InTh₂H₄ [I4/mcm] by MACE-MPA-0 (machine-learned potential) => C44 54.80 GPa, Poisson's ratio (Voigt–Reuss–Hill average) 0.265, speed of sound (longitudinal, polycrystalline) 4.236 km s⁻¹, aggregate shear-wave velocity V_S 2.394 km s⁻¹, θ_D from the mean sound velocity 327.5 K
Ni₃CoB₂ [Fmm2], -1% uniaxial deformation along [001] by GGA-PBEsol => average DOS within approximately ±0.2 eV of the Fermi level 0.710 states/eV per atom, DOS spin polarization near E_F -14.72 %, highest spin magnetic moment among all atomic sites 0.553 Bohr magnetons, E_strained − E_unstrained 0.968 meV atom⁻¹, stress along the uniaxial loading direction (positive for tension) -3.915 GPa
Pd₄GeSi [Pmmn], pressure: 4 GPa by MACE-MPA-0 (machine-learned potential) => mean atomic volume 14.6 A^3/atom
PtCo [P6₃/mmc] by EAM (force field) => shear modulus (VRH average) 66.09 GPa, Hill-averaged Young's modulus 181.2 GPa, C11 334.0 GPa, C12 208.9 GPa, C13 170.8 GPa, C33 333.9 GPa [measured: PtCo (phase not stated): Young's modulus 196.13 GPa (tempered after quenching, partly ordered)]
Al₂CoCu [Fm3̄m] by DFT-LDA (remark: without LO-TO splitting) => maximum zone-center phonon frequency (no LO-TO splitting) 352 cm^-1
YTiSi [P4/nmm] by GGA-PBE => calculated density 4.427 g/cm^3, average nearest-neighbour interatomic distance 2.791 Å, unit-cell edge length a 4.037 Å, unit-cell parameter c 7.590 Å, Y-site bond length averaged over the 9 nearest neighbours 3.141 Å [measured: a = 4.029 Å (powder X-ray diffraction)]
barium aluminum tantalate [Fm3̄m] by r2SCAN meta-GGA (remark: doubtful) => orientationally averaged effective hole mass (harmonic average) 1.171 m0
SbTaBr₈ [P2/m] by PBE+D3(BJ) => mean atomic volume 31.4 A^3/atom
PtRu3 [R-3m] by WC => average DOS within approximately ±0.2 eV of the Fermi level 1.000 states/eV per atom, average band velocity magnitude at E_F 5.177 10⁵ m/s
zinc sulphide [P6₃/mmc] by SevenNet-l3i5 (machine-learned potential) => E_f -0.52 eV/atom [measured: ZnS (sphalerite, F-43m): formation enthalpy -202.9 kJ/mol (298 K)]
AgRbI₂ [P3̄m1], at the lattice parameters of RbAgBr₂ by GGA-PBEsol => calculated direct gap E_g,dir 2.644 eV
Sn₃Th [Pm3̄m], at the lattice parameters of ThRh₃ by r2SCAN meta-GGA => shear modulus (VRH average) 164.1 GPa, Hill-averaged Young's modulus 432.0 GPa, C11 529.3 GPa, C12 324.5 GPa, C44 225.0 GPa, Poisson's ratio (Voigt–Reuss–Hill average) 0.317
Al₃P₂As [P3m1], at the lattice parameters of Ga₃P₂As by GGA-PBEsol => calculated energy gap 1.23 eV
Mg₂SSe [Cm] by PET-OMAD-S (machine-learned potential) => E_f -1.32 eV/atom
VNbTi₂O₈ [Cmm2] by GGA-PBE => total magnetic moment per atom 0.17 Bohr magnetons per atom
Sn₂GeSi [P4̄m2], (001)-plane biaxial strain: +0.5% by PBE+D3 => E_strained − E_unstrained 0.319 meV atom⁻¹, mean biaxial stress (tension positive) 0.399 GPa